Simulation summary

AlCo2Ir [Immm, #71], uniaxial strain ∥ [100]: -1%
functional: PBEsol
remark: doubtful: the average over energy may be far from the value at the Fermi level itself, and can even change the other way
DOS near E_F (about ±0.2 eV): 1.037 states/eV per atom

Pd
functional: r2SCAN
DOS near E_F (about ±0.2 eV): 2.058 states/eV per atom
mean Fermi velocity ⟨v_F⟩: 2.916 10⁵ m/s
shear modulus (VRH average): 39.77 GPa
VRH-averaged elastic modulus E: 111.4 GPa
elastic tensor component C11: 214.6 GPa
elastic tensor component C12: 171.6 GPa
measured: shear modulus = 43 GPa (polycrystal), Young's modulus = 117 GPa (fcc), C11 = 222.13 GPa (single crystal, 293 K, ultrasonic), C12 = 176 GPa (cubic, single crystal)

Ge2LaPd2 [I4/mmm, #139]
functional: WC
DOS near E_F (about ±0.2 eV): 0.568 states/eV per atom

InTe-II
functional: r2SCAN
DOS near E_F (about ±0.2 eV): 0.469 states/eV per atom
mean Fermi velocity ⟨v_F⟩: 9.667 10⁵ m/s

Nb2S5 [I4/mmm, #139], at 6 GPa
functional: PBEsol
DOS near E_F (about ±0.2 eV): 0.382 states/eV per atom

BiCu3InNi3 [Pm, #6], (001) biaxial strain, ε = +1%
functional: PBE
DOS near E_F (about ±0.2 eV): 0.523 states/eV per atom

AgAu3Cd3Co [P4mm, #99]
functional: WC
DOS near E_F (about ±0.2 eV): 0.562 states/eV per atom
near-E_F spin polarization: -46.95 %
highest spin magnetic moment among all atomic sites: 1.439 μB

IrMo [P-6m2, #187]
functional: WC
DOS near E_F (about ±0.2 eV): 0.779 states/eV per atom
mean Fermi velocity ⟨v_F⟩: 5.750 10⁵ m/s

BaPd2Sb2 [P4/mmm, #123]
functional: PBEsol
DOS near E_F (about ±0.2 eV): 0.396 states/eV per atom

Cr2ZrTiN4 [Pmm2], +1% uniaxial strain along [010]
functional: PBE
DOS near E_F (about ±0.2 eV): 0.270 states/eV per atom
near-E_F spin polarization: -45.84 %
highest spin magnetic moment among all atomic sites: 2.387 μB

AuBe [Pm-3m]
functional: PBEsol+SOC
DOS near E_F (about ±0.2 eV): 0.237 states/eV per atom
mean Fermi velocity ⟨v_F⟩: 12.78 10⁵ m/s
total energy with respect to the P213 structure: 37.25 meV per atom

rock-salt SbSn
functional: AM05
DOS near E_F (about ±0.2 eV): 0.428 states/eV per atom
mean Fermi velocity ⟨v_F⟩: 13.85 10⁵ m/s
shear modulus (VRH average): 29.57 GPa
VRH-averaged elastic modulus E: 76.10 GPa
elastic tensor component C11: 143.1 GPa
elastic tensor component C12: 17.73 GPa

GeSi [P2/c, #13]
functional: PBE
DOS near E_F (about ±0.2 eV): 0.392 states/eV per atom

NaLiTe2 [P3m1]
functional: WC
remark: doubtful
DOS near E_F (about ±0.2 eV): 0.087 states/eV per atom

cubic Cu5Lu, (001) biaxial strain, ε = -1%
functional: PBE
DOS near E_F (about ±0.2 eV): 0.525 states/eV per atom

O5V2 [I4/mmm, #139], at 1.5 GPa
functional: PBE
DOS near E_F (about ±0.2 eV): 0.307 states/eV per atom

B1 CrN
functional: PBE
remark: not the ground state
DOS near E_F (about ±0.2 eV): 1.159 states/eV per atom
mean Fermi velocity ⟨v_F⟩: 2.148 10⁵ m/s
near-E_F spin polarization: 71.49 %
highest spin magnetic moment among all atomic sites: 2.415 μB
measured: ordered moment = 2.4 μB (for Cr, in the orthorhombic phase below the Néel point, by neutron diffraction)

BiCrMoSb3 [Pm, #6], +2.4% strain along [100], no Poisson relaxation
functional: PW91
DOS near E_F (about ±0.2 eV): 0.423 states/eV per atom
near-E_F spin polarization: -27.28 %
highest spin magnetic moment among all atomic sites: 3.633 μB

As3Cd4Rb [R-3m, #166]
functional: LDA
remark: doubtful
DOS near E_F (about ±0.2 eV): 0.037 states/eV per atom

HgRbSe [Cmcm, #63]
functional: PBE
DOS near E_F (about ±0.2 eV): 1.162 states/eV per atom

YTe [P-6m2]
functional: r2SCAN
DOS near E_F (about ±0.2 eV): 1.321 states/eV per atom
mean Fermi velocity ⟨v_F⟩: 2.760 10⁵ m/s

Ti2NbMo3 [Cmmm], -1.2% biaxial strain in the (001) plane
functional: PBEsol
DOS near E_F (about ±0.2 eV): 1.115 states/eV per atom
E_strained − E_unstrained: 4.400 meV per atom
mean in-plane stress (negative in compression): -3.436 GPa

ThCr2Si2-type BaRu2As2 [I4/mmm]
functional: PBEsol
DOS near E_F (about ±0.2 eV): 0.342 states/eV per atom

Ag3In3SbSn [Pmm2, #25]
functional: PBE+SOC
remark: doubtful: the k-mesh, or the interpolation on it, may be too coarse
DOS near E_F (about ±0.2 eV): 0.374 states/eV per atom

HfS3SeSn [Cm, #8], (001) biaxial strain, ε = +2%
functional: PBE
remark: doubtful
DOS near E_F (about ±0.2 eV): 0.087 states/eV per atom

AgAsSe2 [R-3m], at 2 GPa
functional: PW91
DOS near E_F (about ±0.2 eV): 0.122 states/eV per atom

Mg4MnO5 [I4/mmm, #139], (001) biaxial strain, ε = -2%
functional: PBEsol
DOS near E_F (about ±0.2 eV): 0.083 states/eV per atom
near-E_F spin polarization: -24.01 %
highest spin magnetic moment among all atomic sites: 4.127 μB
E_strained − E_unstrained: 7.564 meV per atom
mean in-plane stress (negative in compression): -6.508 GPa

CdO2Zn [P4mm, #99], using the CdSnO2 cell parameters
functional: r2SCAN+rVV10
DOS near E_F (about ±0.2 eV): 0.160 states/eV per atom
mean Fermi velocity ⟨v_F⟩: 4.609 10⁵ m/s

AlLa2O6Ru [I4/m, #87], (001) biaxial strain, ε = +1%
functional: PBEsol
DOS near E_F (about ±0.2 eV): 0.420 states/eV per atom
near-E_F spin polarization: -84.56 %
highest spin magnetic moment among all atomic sites: 0.539 μB
E_strained − E_unstrained: 2.282 meV per atom
mean in-plane stress (negative in compression): 3.167 GPa

Ti3TaSi4 [Pmmm], -3.6% uniaxial strain along [001]
functional: PBEsol
DOS near E_F (about ±0.2 eV): 0.606 states/eV per atom
E_strained − E_unstrained: 8.863 meV per atom
uniaxial stress (tension positive): -5.269 GPa

Al5Cu3 [Pm, #6], (001) biaxial strain, ε = -3.6%
functional: LDA
DOS near E_F (about ±0.2 eV): 0.270 states/eV per atom

Co2CuRu [P-6m2, #187]
functional: r2SCAN
DOS near E_F (about ±0.2 eV): 0.919 states/eV per atom
mean Fermi velocity ⟨v_F⟩: 2.839 10⁵ m/s
near-E_F spin polarization: -9.40 %
highest spin magnetic moment among all atomic sites: 1.787 μB